First-principles data

szomolnokite (FeSO4·H2O) (C2/c)
functional: r2SCAN+D4
bulk modulus B: 55 GPa
lab value: bulk modulus 45 GPa (high-pressure diffraction)

brucite Mg(OH)2 (No. 164)
functional: vdW-DF3-opt2
a: 3.158 Å
c lattice constant: 4.646 Å
lab value: a = 3.13, c = 4.74 Å (brucite)

zinc-blende BAs
functional: r2SCAN0
theoretical energy band gap: 2.57 eV
lab value: band gap 1.82 eV (cubic (zinc blende), single crystal, 300 K, UV-visible absorption)

ZB InP
functional: PBE+D3
zone-center TO phonon frequency: 297 cm^-1
lab value: zone-centre TO phonon 9.11 THz (cubic)

YRh2 (No. 227)
functional: HSE06+D3
volume: 16.6 Å3/atom
lab value: volume 17.29 Å³/atom (diffraction)

natrotantite (Na2Ta4O11)
functional: r2SCAN+rVV10
volume: 11.9 Å3/atom
lab value: volume 11.92 Å³/atom (293 K, diffraction)

wurtzite CdS (P63mc)
functional: optB88-vdW
elastic modulus C33: 87.4 GPa
elastic modulus C44: 13.3 GPa
elastic modulus C66: 14.6 GPa
lab value: C33 93.8 GPa, C44 15.04 GPa (hexagonal, single crystal, constant electric field), C66 16.3 GPa

HoPO4 (I41/amd)
functional: vdW-DF-cx
formation energy per atom: -3.16 eV per atom
lab value: formation enthalpy -1972 kJ/mol (powder, 298.15 K, oxide-melt solution calorimetry)